First-principles data

formula; symmetry; case; theory; remark; calculated band-gap energy [eV]; experiment
Pb2ZrTiO6; P4/mmm; on the lattice of Ba2ZrTiO6; LDA; -; 2.15; -
Al3P2As; Imm2; -; LDA; -; 1.38; -
SnS; Pnma; -2.4% biaxial strain in the (010) plane, other dimensions held; GW (G₀W₀@PBE); doubtful: the k-points may have missed a band edge, or a crossing of bands; 0.76; unstrained SnS (orthorhombic (GeS-type, Pnma)): band gap = 1.16 eV (single crystal, 20 K, x-polarised optical absorption)
InGa2Bi3; I-4m2; +3% biaxial strain in the (001) plane; WC; -; 0.00; -
InGaAlP3; Imm2; -; GW (G₀W₀@PBE); -; 2.15; -
Hf3TiS8; P-4m2; -; WC; -; 0.30; -
Pb7S2Se5; C2/m; -; mBJ; -; 0.85; -
GeSi3O8; P321; -1% biaxial strain in the (0001) plane; HSE06@PBE; -; 6.45; -
Ge2SSe; Amm2; at 1 GPa; LDA; -; 0.55; Ge2SSe (alloy, Pnma) at ambient pressure: band gap = 1.38 eV (polarised absorption and photoreflectance)
HfWO5; Pmc21; -; LDA; -; 0.55; -
HfTi3Se8; Cm; -; GFN1-xTB (tight binding); -; 0.22; -
Bi2Al4O9; Pbam; -1.5% biaxial strain in the (001) plane; PBEsol; -; 2.59; -
FeN; P63/mmc; -; r2SCAN+rVV10; -; 0.00; -
In2Ga2SeTe3; Fmm2; -1.2% biaxial strain in the (001) plane; PBE; -; 0.00; -
IrCu3Al8; C222; +2% biaxial strain in the (001) plane; SCAN; -; 0.00; -
PtCu2Al3; Fmm2; at 1.5 GPa; PBEsol; -; 0.00; -